DFT results

[PBEsol] antimony(III) phosphate (SbPO4) (space group No. 11): calculated smallest direct gap = 3.776 eV
[PET-MAD-S 1.6 (machine-learned potential)] ordered Hf0.5Ti0.5B2 (space group No. 191), vanadium atom occupying a Ti lattice site, site fraction 1/4: substitution energy = 1.0 eV
[PBE] In3Lu2N5 (space group No. 71), (010) surface plane, 9.5 Å slab (remark: doubtful): calculated band gap = 0.3 eV
[PET-OMAD-S (machine-learned potential)] TaTiCN (space group No. 160), (11-20) surface plane, 6.1 Å slab: surface energy = 3.3 J/m²
[PBEsol] ordered ZrSnS2Te1.5Se0.5, ultrathin sheet: energy of formation = -0.7 eV per atom
[HSE06@PBE] MgSrSe2 (space group No. 166), neutral V_Se defect, 28-atom supercell under -1.5% (0001) biaxial strain ({111} of the parent cubic lattice): calculated widest gap near the Fermi level = 1.500 eV, calculated gap between filled and empty levels = 1.289 eV
[AM05] Zr2Hf2C3N (space group No. 166), neutral V_Zr defect, 32-atom supercell: density of states within about 0.4 eV of the Fermi level = 0.259 states/eV per atom
[r2SCAN] CdSm (space group No. 221): net moment = 3.0 μB per atom [experiment: saturation moment per atom 0.025 μB (polycrystal, 77 K, magnetization)]
[PBE] CoCuGe2 (space group Pmn21), (100) surface, 7.1 Å film: surface energy = 1.3 J/m²
[PBE] Hf3Zr (space group P-6m2), (11-20) surface, 8.0 Å film: work function = 3.2 eV
[PBEsol] L12 Pt3Cd, La_Cd defect, site fraction 1/8: density of states within about 0.4 eV of the Fermi level = 0.770 states/eV per atom
[PBE] ordered Ba0.5Ca0.5Si2 (space group No. 20), (110) surface plane, 6.5 Å slab (remark: doubtful): density of states within about 0.2 eV of the Fermi level = 0.383 states/eV per atom